DFT results

At the rVV10 level, Ge2S3Se (Pm, no. 6) (+2% (100) biaxial strain, out-of-plane dimension fixed) (remark: doubtful: the gap is so narrow that the bands may be crossed or inverted) shows a calculated smallest valence-to-conduction band gap at the same k-point of 0.281 eV.
According to SevenNet-0 (machine-learned potential), NiPtHf2 (Amm2, no. 38) has an E_form of -0.83 eV atom⁻¹.
At the HISS level, MnZnSi (P4/nmm) (remark: not the ground state) shows a DOS near EF (about ±0.2 eV) of 0.264 states/eV per atom, a spin polarization near the Fermi level of -24.45 % and a highest spin magnetic moment among all atomic sites of 4.150 μB.
At the DFT (r2SCAN) level, PbO2 (I41/amd, no. 141) (+1.5% (100) biaxial strain) shows a c of 10.91 angstrom, a density ρ of 8.124 g/cm³, an avg. NN distance rNN of 2.166 angstrom, a min. Pb–1NN distance of 2.164 angstrom, a d_max from Pb to its first coordination shell of 2.207 angstrom and an εzz (z normal to the (100) plane) of -1.186 %. Measurements on unstrained PbO2 (plattnerite (tetragonal), P42/mnm) find a density of 9.4 g/cm³.
According to DFT (LDA), AgAuNi2 (Fm-3m, no. 225) has a bulk modulus K of 199 GPa.
At the rev-vdW-DF2 level, Sn4RuP4 (P1, no. 1) (remark: doubtful: it includes the strain energy of another functional's geometry) shows an E_form of -0.15 eV atom⁻¹.
According to MACE-MPA-0 (machine-learned potential), SnSc6SiO2 (Fm-3m, no. 225) has a modulus of rigidity (Hill average) of 48.24 GPa, an aggregate Young's modulus Y (VRH) of 124.1 GPa, a Γ-point frequency of the computational cell's topmost phonon branch of 389.9 1/cm, an energy of mixing ΔE_mix (reference states: Sc3SnO and Sc3SiO, both in space group Pm-3m) of 8.461 meV/atom, a Poisson's ratio (Hill) of 0.286 and a vL (polycrystal) of 6.129 km/s.
At the hybrid DFT (HSE06) level, ZrTe (P-6m2, no. 187) (ε_[11-20] = +0.75%, uniaxial) shows an average volume per atom of 23.8 A^3/atom. Measurements on unstrained ZrTe (P-6m2) find a volume of 23.68 Å³/atom (diffraction).
According to r²SCAN+D4, ZnCdTe2 (P3m1, no. 156) has a calculated band gap of 1.30 eV.
According to PET-OMAD-S+D3(BJ) (machine-learned potential), Al3AsSb2 (I-4m2, no. 119) (-1.2% (001) biaxial strain) has a strain energy of 1.985 meV/atom and an average of the two in-plane principal stresses (tension taken as positive) of -1.011 GPa.
According to GFN1-xTB (tight binding), GaAl2P3 (Imm2) (+3% biaxial strain in the (001) plane, other dimensions held) has a strain energy of 17.75 meV/atom and an average of the two in-plane principal stresses (tension taken as positive) of 4.080 GPa.
According to OFR2, SnGeN2 (P63/mmc) has a DOS near EF (about ±0.2 eV) of 0.086 states/eV per atom.
According to optB88-vdW, zinc-blende ZnSe has an average volume per atom of 24.0 A^3/atom. Experimentally, it has a volume of 22.76 Å³/atom (diffraction).
At the HSEsol level, SnHfGe2O8 (Imm2, no. 44) shows a calculated smallest valence-to-conduction band gap at the same k-point of 3.379 eV.
At the GLLB-SC level, SnMgSe3 (R-3, no. 148) shows a directionally averaged hole effective mass (harmonic mean) of 0.706 m₀.
At the DFT (r2SCAN) level, H2AlCoO4 (Cm, no. 8) (remark: doubtful) shows an electron effective mass of 0.83 m₀.
At the hybrid DFT (HSE06) level, SnAg5 (P2/m, no. 10) shows a calculated band gap of 0.00 eV.
According to DD-RSH-CAM, Ag2Lu2Sr3O5Se2 (I4/mmm, no. 139) (constrained to the Sr3Sc2Ag2O5Se2 lattice) has a calculated smallest valence-to-conduction band gap at the same k-point of 3.017 eV.
According to DFT (r2SCAN), NaAcTe2 (R-3m) has a unit cell dimension a of 4.776 angstrom, a c of 22.59 angstrom, a density ρ of 5.641 g/cm³, an avg. NN distance rNN of 3.338 angstrom and an avg. distance from Ac to its 6 NNs of 3.339 angstrom.
At the PET-MAD-S 1.6 (machine-learned potential) level, KMg4P3 (R-3m) (remark: without LO-TO splitting) shows a highest Γ-point phonon frequency of 400 1/cm.
At the CHGNet 0.3.0 (machine-learned potential) level, cubic antiperovskite SnCa3O (ε_[111] = -4.5%, uniaxial) shows a strain energy of 8.743 meV/atom and a uniaxial stress (tension positive) of -2.859 GPa.
At the rev-vdW-DF2 level, Al2In2As3Sb (R3m, no. 160) shows an E_form of -0.26 eV atom⁻¹.
At the r²SCAN+rVV10 level, BN (Fmm2, no. 42) (-1% (010) biaxial strain) shows a strain energy of 6.641 meV/atom and an average of the two in-plane principal stresses (tension taken as positive) of -11.86 GPa.
According to DFT (LDA), GeSi3 (R3m, no. 160) (+1.6% (0001) biaxial strain) has an average volume per atom of 21.1 A^3/atom.